Calculated properties

When Al₂CuS₄ (space group No. 227) is calculated with DFT (r2SCAN), the modulus of rigidity (G) is 35 GPa and the Young's modulus of elasticity is 94 GPa.

When the (10-1) surface of MnCoSi2 (space group P21) (no spin) is calculated with DFT (PBEsol), the surface energy σ is 2.64 J m⁻².

We ran DFT (r2SCAN) on Ga₂ZnO₄ spinel and found that its density is 6.18 g/cm3, its formation energy with respect to competing phases is -54 meV atom⁻¹ and its cohesive energy (E_coh) is 4.66 eV/atom. Measurements on it find a density of 6.1544 g/cm³.

When gamma′-Fe₄N is calculated with DFT (r2SCAN), the density is 7.23 g/cm3, the formation energy with respect to competing phases is 23 meV atom⁻¹, the cohesive energy (E_coh) is 4.75 eV/atom and the Fermi-level density of states is 0.48 per eV per atom. In the lab, it shows a density of 7212 kg/m³ (E2_1 cubic).

We ran r2SCAN+rVV10 on HoTiO3Cl (space group C2/m) and found that its cell volume per atom is 14.5 Å3/atom.

When half-Heusler SnPdZr is calculated with the RPA on a second structure type (on r2SCAN's orbitals), the RPA total energy of the ZrBeSi-type polymorph relative to this structure is 111 meV atom⁻¹ and the absolute RPA energy difference relative to the ZrBeSi-type structure is 111 meV atom⁻¹.

We ran DFT (r2SCAN) on monazite-type TbPO₄ and found that its formation enthalpy is -3.29 eV/atom. Experiment gives TbPO4 (I41/amd) a formation enthalpy of -1969 kJ/mol, or -3.401 eV/atom (powder, 298.15 K, oxide-melt solution calorimetry).

When the orthorhombic CoMnSi(210) surface is calculated with DFT (r2SCAN), the work function is 4.73 eV.

When Ni₆Sc₃Ge₂ (space group No. 229) is calculated with DFT (r2SCAN), the density is 6.82 g/cm3, the formation energy with respect to competing phases is 20 meV atom⁻¹, the cohesive energy (E_coh) is 4.94 eV/atom and the Fermi-level density of states is 0.53 per eV per atom.

When CoNb2(P2O7)3 (space group P21/c) is calculated with r2SCAN+U (remark: the magnetic order is undecided), the net magnetization is 0.10 Bohr magnetons per atom.

When Ba₂HOI (space group No. 67) is calculated with r2SCAN+rVV10, the B_0 is 25 GPa.

When the ordered Ge₀.₁₂₅Si₀.₈₇₅(01-18) surface (space group No. 160) is calculated with DFT (r2SCAN) (remark: may be polar), the surface energy σ is 1.55 J m⁻².

We ran DFT (r2SCAN) on the Ir₂Y₂Si(001) surface (space group No. 71) and found that its work function is 2.48 eV.

When Ni₅Mn (space group No. 12) is calculated with DFT (r2SCAN), the density is 8.76 g/cm3, the formation energy with respect to competing phases is 45 meV atom⁻¹, the cohesive energy (E_coh) is 4.51 eV/atom and the Fermi-level density of states is 0.79 per eV per atom.

We ran DFT (r2SCAN) on Tm₃Dy₂Ge₄ (space group No. 14) and found that its formation enthalpy is -1.00 eV/atom.

We ran DFT (r2SCAN) on the Nb₅Ba₂O₉(001) surface (space group No. 123) and found that its surface energy σ is 1.11 J m⁻².